{"compound": "AlFeZr", "space_group": "Amm2", "method": "PBE", "volume [Å^3/atom]": 15.9}
{"compound": "RbHS", "space_group": "P2_1/m", "method": "HSE06@PBE", "calculated band-gap energy [eV]": 4.25}
{"compound": "VSnSe3S", "system": "sheet, -0.8% biaxial strain in its plane", "method": "PBE", "workfunction [eV]": 5.45}
{"compound": "Ta4W4SiCN4", "space_group": "C222", "system": "on the lattice of Ta4Nb4SiCN4", "method": "PBEsol", "electronic density of states near the Fermi level (within about 0.4 eV) [states/eV per atom]": 0.487}
{"compound": "AgMo", "space_group": "R-3m", "method": "EAM (force field)", "volume [Å^3/atom]": 17.4}
{"compound": "InScLuN3", "space_group": "Imm2", "method": "PBE", "remark": "doubtful: it includes the strain energy of another functional's geometry", "formation energy [eV atom⁻¹]": -1.13}
{"compound": "wurtzite MgO", "space_group": "P63mc", "system": "on the lattice of ZnO", "method": "PET-OMAD-S (machine-learned potential)", "elastic stiffness constant C44 [GPa]": 44.94, "ν_H": 0.323, "polycrystalline longitudinal sound velocity [km s⁻¹]": 8.153, "S-wave velocity of the polycrystalline material [km s⁻¹]": 4.172, "Debye temperature from elastic wave velocities [K]": 611.0, "experiment": "MgO (periclase, Fm-3m): transverse speed of sound 6.05 km/s (298 K, isotropic aggregate (VRH)); MgO (phase not stated): Poisson's ratio 0.18 (zero pressure); unstrained MgO (Fm-3m): longitudinal speed of sound 9.771 km/s (polycrystal, 99.95% dense, 295 K, ultrasonic interferometry); unstrained MgO (periclase, Fm-3m): Debye temperature 946 K (single crystal)"}
{"compound": "NbScO4", "space_group": "Cmmm", "system": "under biaxial strain of -2.4% in the (010) plane", "method": "PBEsol", "average electron effective mass [mₑ]": 0.81}